Simulation summary

Calculations on huebnerite WMnO4 with B3LYP yield a static dielectric constant of 16.4. Experiment gives it a static permittivity of 19.3 (298 K, eps11 component, 5-500 kHz).
Calculations on CsB3O5 in P212121 (r²SCAN-relaxed geometry) with PBEsol-1/2 yield a computed band gap of 8.73 eV. As measured, it has an optical gap of 7.42 eV (absorption edge).
Calculations on A15 V3Si in Pm-3n with PBE0 yield a lattice constant a of 4.661 Å. Measurements on it find a = 4.712 Å.
With revPBE, we obtain for RbH3Se2O6 in P212121 a lattice constant a of 6.342 Å, a lattice constant b of 6.847 Å and a lattice constant c of 19.246 Å. Measurements on RbH3Se2O6 (P212121) find a = 5.899, b = 6.243, c = 17.909 Å (diffraction, on the paper's own axes).